| Compound | Symmetry | Functional | Average volume per atom [Å³/atom] | measured |
|---|---|---|---|---|
| natisite-type lithium titanium silicate | - | r²SCAN | 10.1 | - |
| PbSbF7 | P-1 | r²SCAN+rVV10 | 13.5 | - |
| Sc2SiS | R-3m, no. 166 | r²SCAN | 19.2 | - |
| MgZnMnO4 | Imma, no. 74 | r²SCAN+U | 10.2 | - |
| Pr2Zr2O7 (praseodymium zirconate) | Fd-3m, no. 227 | r²SCAN | 14.2 | - |
| Sr2Cu2Zn | Immm | r²SCAN | 24.7 | - |
| mullite-type BiMn2O5 | - | r²SCAN+U | 11.7 | volume = 11.59 Å³/atom (diffraction) |
| SrGaH5 | Pnma, no. 62 | r²SCAN | 12.6 | - |
| VO2 (vanadium dioxide) | C2/m, no. 12 | r²SCAN+U | 11.1 | VO2 (P21/c): volume = 9.84 Å³/atom (diffraction) |
| Sr3Ni2O6 | R-3c, no. 167 | r²SCAN+U | 12.7 | - |
| Cu2MgSiTe3S | Cm, no. 8 | r²SCAN+rVV10 | 24.9 | - |
| CaBi2O4 | C2/m | r²SCAN+rVV10 | 16.9 | - |